Within DFT-HSE06, HgAcO$_{6}$I (space group P312, #149) (ε$_{biax}$ = +1.5% in the (0001) plane) is found to have a theoretical minimum vertical band gap of 3.081 eV.
ordered Ge$_{0.75}$Si$_{0.25}$ (space group Pmma, #51) (ε$_{biax}$ = -1.5% in the (010) plane) was studied in DFT-HSE06, where its theoretical minimum vertical band gap equals 0.898 eV.
YVS4 (space group I41/amd) was studied in DFT-HSE06, where its theoretical minimum vertical band gap equals 1.542 eV.
cubic magnesium peroxide (ε$_{biax}$ = -1% in the (001) plane) was studied in RS-DDH, where its theoretical minimum vertical band gap equals 8.352 eV. When MgO2 (Pa-3) is measured, the optical gap is 4.41 eV (nanostructure, UV-Vis absorption).
aluminum antimonide (AlSb) (space group P4$_{2}$/mnm, #136) was studied in DFT-HSE06, where its theoretical minimum vertical band gap equals 1.561 eV. In experiments on AlSb (F-43m), the smallest direct gap is 2.22 eV.
Within DFT-HSE06, CdS (space group R3m) (+0.75% biaxial strain in the (0001) plane) is found to have a theoretical minimum vertical band gap of 2.144 eV, an E$_{strained}$ − E$_{unstrained}$ of 0.875 meV per atom and a mean in-plane stress (negative in compression) of 0.732 GPa. Experiment gives unstrained CdS (P63mc) a band gap of 2.42 eV.
Within PBEsol0, TaNS (space group R$\bar{3}$m, #166) is found to have a theoretical minimum vertical band gap of 2.148 eV.
Sc$_{3}$LuO$_{6}$ (space group R3, #146) (same cell size and shape as LaSc$_{3}$O$_{6}$) was studied in DFT (LDA), where its theoretical minimum vertical band gap equals 4.056 eV.
La2Y2O4TeSe (space group Amm2) (+2% biaxial strain in the (001) plane, other dimensions held) was studied in LC-ωPBE, where its theoretical minimum vertical band gap equals 7.438 eV.
HfAg$_{2}$LiNaS$_{4}$ (space group P$\bar{4}$2m, #111) (ε$_{biax}$ = -1% in the (001) plane) was studied in GW (G₀W₀@r2SCAN), where its theoretical minimum vertical band gap equals 3.809 eV.
Within DFT-HSE06, GeSi$_{6}$C$_{7}$ (space group R3m, #160) is found to have a theoretical minimum vertical band gap of 4.100 eV.
ordered Ba$_{0.5}$Sr$_{0.5}$HfO$_{3}$ (space group R3, #146) (at a pressure of 5 GPa) was studied in DFT-HSE06, where its theoretical minimum vertical band gap equals 6.226 eV.
Within HISS, chlorine (Cl) (space group Cmce, #64) (at a pressure of 4 GPa) is found to have a theoretical minimum vertical band gap of 5.056 eV.
Within DD-r2SCANH, GaAlN2 (space group R-3m) (+1.5% shear strain between [0001] and [1-100]) is found to have a theoretical minimum vertical band gap of 4.620 eV.
Within DFT-PBEsol, ordered KNa$_{0.5}$Li$_{0.5}$S$_{0.5}$Se$_{0.5}$ (space group Pmm2, #25) (ε$_{biax}$ = -0.5% in the (100) plane) is found to have a theoretical minimum vertical band gap of 2.503 eV.
HfBa$_{2}$O$_{4}$ (space group I4/mmm, #139) was studied in DFT-HSE06, where its theoretical minimum vertical band gap equals 5.053 eV.